DFT results

With GGA-PBEsol, we obtain for the point defect V_Zn× in orthorhombic SnZnTi2 [Pmmm] (periodic cell with 32 atoms) a density of states within about 0.4 eV of the Fermi level of 0.831 states/eV per atom.
Calculations on the (001) FeSi-type RuSi surface (7.1 Å thin film) with LDA (remark: doubtful: it includes the strain energy of another functional's geometry) yield a surface energy of 2.55 J/m².
Calculations on trigonal Ni2Pd [P-3m1] with GGA-PBEsol yield a lattice constant a of 2.596 Å and a lattice constant c of 6.163 Å.
With SevenNet-l3i5 (machine-learned potential), we obtain for MgAgAs-type SnAuSc a volume of 23.1 Å³ per atom. In experiments on SnAuSc (F-43m), the volume is 22.04 Å³/atom (diffraction).
Calculations on an isolated sheet of rhombohedral GeCrTe3 [R-3] (2 monolayers) with r²SCAN yield a largest spin moment on one atom of 3.298 μB.
Calculations on the (100) surface of CaAg2P2 [I4/mmm] (4.2 Å film) with SevenNet-l3i5 (machine-learned potential) yield a surface energy of 0.60 J/m².
With GGA-PBEsol, we obtain for the (111) cubic FeCo3 surface [Pm-3m] (8.0 Å thin film) a surface energy of 2.51 J/m².
Calculations on cubic CdSe [F-43m] with r²SCAN yield a lattice constant a of 6.133 Å, a density of 5.509 g/cm³, a mean distance to the nearest neighbour of 2.656 Å and a shortest distance between two atoms of 2.656 Å. Experimentally, CdSe (F-43m) has a = 6.05 Å (sphalerite, 298 K) and a density of 5.674 g/cm³ (sphalerite).
With PET-OMat-S (machine-learned potential), we obtain for cubic Co4Fe4V3MnSi4 [P-43m] a transverse speed of sound in a polycrystal of 3.711 km/s and an elastic Debye temperature of 552.3 K.
With r²SCAN, we obtain for the (010) surface of B2NAs [C2/m] (6.6 Å film) an electron affinity of 4.78 eV.
Calculations on the (001) Si-II surface (16.5 Å thin film) with GGA-PBEsol yield a density of states within about 0.2 eV of the Fermi level of 0.375 states/eV per atom.
With PBE0, we obtain for hexagonal WSe2 [P6_3/mmc] (ε_biaxial = -4.5%, strain plane (0001)) a computed widest gap near the Fermi level of 1.927 eV and a computed gap between filled and empty levels of 1.927 eV. In experiments on unstrained WSe2 (layered bulk crystal, P63/mmc), the band gap is 1.32 eV (scanning tunnelling spectroscopy).
Calculations on InGaAl2N4 [Cm] with PBE0@PBE yield a computed band gap of 3.72 eV.
With PET-OMat-S (machine-learned potential), we obtain for a neutral N vacancy (site 2 of 2) in BN [P-6m2] (48-atom cell, B-rich) (remark: doubtful: it includes the strain energy of another functional's geometry) a formation energy of 4.47 eV.
Calculations on a (11-20) film of LiGaS2 (about 8 Å thick (on the ordered crystal's own axes), with Te for the outermost S) with GGA-PBEsol yield a mean distance to the nearest neighbour of 2.289 Å, a height between the outermost atoms of 7.470 Å and a distance from a replaced site to the nearest atom of the rest of the film of 2.438 Å.
Calculations on the point defect S_i× in trigonal ordered WSSe0.5Te0.5 [P3m1] (24-atom supercell, referenced to the pure elements) with MACE-MPA-0+D3(BJ) (machine-learned potential) (remark: doubtful: the cells may differ in a second way, such as a distortion that only some of them made, so their differences needn't come from the stated change) yield a formation energy of -0.05 eV.
Calculations on the point defect C_N in orthorhombic ZnHf3N [Cmcm] (on 1 of 6 sublattice sites) with SevenNet-l3i5 (machine-learned potential) yield a substitution energy of 1.59 eV.
Calculations on the (11-20) rhombohedral Sn2IrCuIn2 surface [R-3m] (4.5 Å thin film) with GGA-PBE yield a computed band gap of 0.00 eV.
With HSE06@PBE, we obtain for the (001) surface of rock-salt AgCl [Fm-3m] (16.9 Å film) a computed smallest direct gap of 3.780 eV. Experiment gives bulk AgCl (Fm-3m) a smallest direct gap of 5.15 eV.
With PET-OMat-S (machine-learned potential), we obtain for YAlGaN3 [Cc] a formation energy of -1.16 eV per atom.
With LDA, we obtain for an isolated sheet of 1T-TiSe2 (1-layer-thick film) a work function of 5.44 eV.
With WC, we obtain for the point defect V_N× (site 1 of 8) in monoclinic GeSi2N4 [Pm] (28-atom supercell, referenced to the pure elements) (remark: doubtful: it includes the strain energy of another functional's geometry) a formation energy of 4.25 eV.
Calculations on Al with r²SCAN yield a density of states within about 0.2 eV of the Fermi level of 0.373 states/eV per atom and a mean Fermi velocity of 14.92 10⁵ m/s.
With GGA-PBEsol, we obtain for trigonal GeSiCSn [P3m1] a density of states within about 0.2 eV of the Fermi level of 0.073 states/eV per atom.
Calculations on the (10-10) ZnO surface (5.6 Å thin film) with PBEsol+D3(BJ) yield an ionization potential of 5.92 eV. As measured, it has an ionisation energy of 7.82 eV ((10-10) face).
With EAM (force field), we obtain for AlFe3Co2Ni2 [I4mm] a shear modulus (Hill average) of 57.13 GPa, a Young's modulus (Hill average) of 151.4 GPa, a highest zone-centre vibration of the computed cell of 335.2 cm⁻¹, an energy of mixing from Fe2CoNi and Al2CoNi in the P4/mmm structure of -70.41 meV/atom, a Poisson's ratio (Hill average) of 0.325 and a longitudinal speed of sound in a polycrystal of 5.410 km/s.
Calculations on AlIn5Ga2Te3Se5 [Pm] with MACE-MPA-0+D3(BJ) (machine-learned potential) yield a bulk modulus of 27 GPa.
With GGA-PBEsol, we obtain for tetragonal SrBaS3 [I4_1md] (remark: doubtful) a mean electron effective mass of 0.60 electron masses.
Calculations on the (010) orthorhombic MgSiN2 surface [Pna2_1] (12.9 Å thin film) with HSE06@PBE yield a computed band gap of 4.32 eV. In experiments on bulk MgSiN2 (wurtzite-type superstructure, orthorhombic, Pna21), the band gap is 5.6 eV (powder, X-ray absorption and emission spectroscopy).
With r²SCAN, we obtain for the (110) orthorhombic VTiGe2Si2 surface [F222] (4.2 Å thin film) (remark: doubtful: it includes the strain energy of another functional's geometry) a surface energy of 1.33 J/m².
With GGA-PBE, we obtain for the (110) chalcopyrite InCuS2 surface [I-42d] (7.9 Å thin film) an electron affinity of 4.43 eV. Experiment gives InCuS2 (chalcopyrite, I-42d) an electron affinity of 4.04 eV.
Calculations on the point defect V_La× in hexagonal La2O3 [P6/mmm] (+2% biaxial (0001) strain, 30-atom supercell, La-rich conditions) with PET-OMat-S (machine-learned potential) yield a formation energy of 10.13 eV.